| crystal | symmetry | case | method | remark | result | observed |
|---|---|---|---|---|---|---|
| BaTeI | Immm | - | PBEsol+D3(BJ) | without LO-TO splitting | top optical phonon 161 cm⁻¹ | - |
| NiAs-type BaO | - | - | MACE-MPA-0 (machine-learned potential) | without LO-TO splitting | top optical phonon 372 cm⁻¹ | BaO (Fm-3m): highest zone-centre phonon 146 cm⁻¹ (infrared TO mode) |
| SrAu2Ga | R-3m | - | SevenNet-0 (machine-learned potential) | - | lowest optical phonon at the zone centre (negative if imaginary) 55.65 cm⁻¹ | - |
| CaPt6B2 | P6/mmm | - | vdW-DF-cx | - | density of states within about 0.2 eV of the Fermi level 0.285 states/eV per atom | - |
| Ba3SrCa4Sb4 | Amm2 | - | PBEsol | - | shear modulus (Hill average) 21.99 GPa; Young's modulus (Hill average) 53.90 GPa; highest zone-centre vibration of the computed cell 221.0 cm⁻¹; energy of mixing from SrCaSb and BaCaSb in the I4/mmm structure 3.785 meV/atom; Poisson's ratio (Hill average) 0.226; longitudinal speed of sound in a polycrystal 3.723 km/s | - |
| Na2TlInF6 | R3 | [0001]–[11-20] shear strain: +3% | r2SCAN | - | static permittivity 7.8 | - |
| Cu2GaAlO4 | Pmma | - | PBEsol | - | bulk modulus 174 GPa | - |
| Sn2Si7C | R3m | +0.75% (0001) biaxial strain | r2SCAN | - | lattice constant a 3.895 Å; lattice constant c 47.65 Å; density 3.550 g/cm³; mean distance to the nearest neighbour 2.278 Å; shortest distance from Si to its first shell of neighbours 1.899 Å; longest distance from Si to its first shell of neighbours 2.620 Å | - |